{"compound": "aluminum antimonide AlSb", "system": "(110) surface plane, 8.7 Å thick film", "method": "DFT-HSE06", "ionization potential (IP) [eV]": 5.31, "experimental value": "ionisation energy 5.15 eV (single crystal, (110) face, photoelectric threshold)"}
{"compound": "Pb3SSeTe (11-20) surface", "space_group": "#156", "system": "4.4 Å thick film", "method": "DFT-PBE", "γ_surf [J/m2]": 0.17}
{"compound": "copper zinc aluminum selenide CuZn2AlSe4", "space_group": "#121", "system": "Pb_{Al}, site fraction 1/4", "method": "PBEsol+D3(BJ)", "remark": "doubtful: it includes the strain energy of another functional's geometry", "energy of substitution [eV]": 2.19}
{"compound": "wurtzite-derived ZnSiN2 (100) surface", "system": "10.5 Å thick film", "method": "DFT-PBE", "conduction band minimum below the vacuum level [eV]": 3.46}
{"compound": "TiTa2NbC4", "space_group": "R3m", "system": "neutral Ta vacancy (site 2 of 2), 32-atom cell, from the pure elements", "method": "PET-MAD-S 1.6 (machine-learned potential)", "energy of formation [eV]": 4.55}
{"compound": "Ag2In3", "space_group": "P-3m1", "method": "DFT-PBEsol", "density of states within about 0.2 eV of the Fermi energy [states/eV per atom]": 0.393}
{"compound": "gallium aluminum antimonide GaAlSb2", "space_group": "#160", "system": "(11-20) surface plane, 8.7 Å thick film", "method": "PBE+D3", "remark": "doubtful: it includes the strain energy of another functional's geometry", "γ_surf [J/m2]": 0.66}
{"compound": "4H-SnS2", "space_group": "#186", "system": "sheet, number of layers: 2", "method": "PBE+D3(BJ)", "ionization potential (IP) [eV]": 6.70, "experimental value": "SnS2 (P-3m1): ionisation energy 6.44 eV (single crystal, 300 K, slight surface contamination, possible band bending, XPS)"}
{"compound": "zirconium iron palladium silicide ZrFePdSi2", "space_group": "#119", "system": "(100) surface plane, 5.8 Å thick film", "method": "DFT-PBEsol", "remark": "doubtful: it includes the strain energy of another functional's geometry", "γ_surf [J/m2]": 2.47}
{"compound": "SiCO4", "space_group": "C2221", "method": "DFT-PBEsol", "lattice constant a [angstrom]": 6.263, "b lattice parameter [angstrom]": 6.266, "unit-cell parameter c [angstrom]": 6.237, "crystal density [g/cc]": 2.825, "average nearest-neighbor distance [angstrom]": 1.426, "shortest interatomic contact [angstrom]": 1.383}
{"compound": "cinnabar-type HgTe (10-10) surface", "system": "10.9 Å thick film", "method": "DFT-PBE", "average nearest-neighbor distance [angstrom]": 2.753, "slab thickness d between the centres of the outermost atoms [angstrom]": 10.46, "shortest interatomic contact [angstrom]": 2.721}
{"compound": "IrS2", "space_group": "Pa-3", "system": "Ru substituting for Ir, 1 in 8", "method": "DFT-r2SCAN", "remark": "doubtful: it includes the strain energy of another functional's geometry", "energy of substitution [eV]": -0.72}
{"compound": "Si (110) surface", "space_group": "#206", "system": "H-terminated 4.7 Å slab", "method": "DFT-HSE06", "calculated bandgap [eV]": 2.85, "experimental value": "bulk Si (Ia-3): band gap 0.03 eV (far-infrared transmission)"}
{"compound": "In3Al2As4Sb", "space_group": "Cm", "system": "(010) surface, 4.3 Å film", "method": "PET-OMat-S (machine-learned potential)", "γ_surf [J/m2]": 0.41}
{"compound": "strontium zirconium tin oxide Sr2ZrSnO6", "space_group": "#87", "system": "Ba_{Sr}, site fraction 1/6", "method": "PET-OMat-S+D3(BJ) (machine-learned potential)", "energy of substitution [eV]": 0.25}
{"compound": "hexagonal close-packed Ag (10-10) surface", "system": "7.4 Å thick film", "method": "SCC-DFTB (tight binding)", "density of states within about 0.2 eV of the Fermi energy [states/eV per atom]": 0.349}
{"compound": "HfSTe", "system": "sheet", "method": "DFT-PBEsol", "remark": "doubtful", "vacuum work function [eV]": 4.77}
{"compound": "InGaSeTe", "space_group": "#160", "system": "sheet, number of layers: 2", "method": "HSE06@PBE", "calculated bandgap [eV]": 1.69}
{"compound": "L11 NiCu (10-10) surface", "system": "5.7 Å thick film", "method": "DFT (LDA)", "vacuum work function [eV]": 5.15}
{"compound": "Si3C2Sn", "space_group": "#156", "method": "DFT-PBE", "formation energy [eV/atom]": 0.53}
{"compound": "titanium tantalum silicide TiTaSi4", "space_group": "#22", "system": "neutral V_{Ta}, 36-atom host supercell, chemical potentials taken from the elemental phases", "method": "DFT-PBEsol", "energy of formation [eV]": 3.61}
{"compound": "hafnium titanium carbide HfTi2C3", "space_group": "#164", "system": "(10-10) surface plane, 10.9 Å thick film", "method": "DFT-r2SCAN", "remark": "doubtful: it includes the strain energy of another functional's geometry", "γ_surf [J/m2]": 4.27}
{"compound": "half-Heusler TiCoSb", "method": "DFT-PBEsol", "cell volume per atom [Å³ per atom]": 16.4}
{"compound": "TiSTe", "space_group": "P3m1", "system": "sheet, 2 layers", "method": "r2SCAN+D3(BJ)", "cleavage energy [J/m2]": 0.42}
{"compound": "NbWSe4", "space_group": "P-6m2", "method": "optB88-vdW", "density of states within about 0.4 eV of the Fermi energy [states/eV per atom]": 0.417}
{"compound": "YLuB4C4", "space_group": "#83", "method": "DFT-PBEsol", "calculated bandgap [eV]": 0.00}
{"compound": "W4SeS7", "system": "neutral V_{S} (site 2 of 3) in a sheet, 36-atom supercell", "method": "DFT-PBEsol", "remark": "doubtful", "ionization potential (IP) [eV]": 5.78}
{"compound": "Li2ClF (110) surface", "space_group": "#123", "system": "9.5 Å thick film", "method": "SevenNet-l3i5 (machine-learned potential)", "remark": "doubtful: the cells may differ in a second way, such as a distortion that only some of them made, so their differences needn't come from the stated change", "γ_surf [J/m2]": -0.19}
{"compound": "Zn6S5Se", "space_group": "#8", "system": "Sb_{S} (site 1 of 5), site fraction 1/10", "method": "DFT-PBE", "remark": "doubtful: the moment doesn't fit the electron count, so bands are partly filled on this k-mesh", "cell spin magnetic moment [Bohr magnetons]": 0.556, "max. atomic spin moment ms [Bohr magnetons]": 0.101}
{"compound": "beta-SiC", "method": "DFT-PBEsol", "bulk modulus B0 [GPa]": 221, "experimental value": "bulk modulus 221 GPa (zinc-blende (B3, 3C), powder, 300 K, in situ synchrotron XRD)"}
{"compound": "PbZnSSe", "space_group": "#186", "method": "PET-MAD-S 1.6 (machine-learned potential)", "cell volume per atom [Å³ per atom]": 25.9}
{"compound": "NbSSe", "space_group": "#160", "system": "sheet, thickness 1 layer", "method": "PBE+D3(BJ)", "remark": "doubtful", "vacuum work function [eV]": 5.60}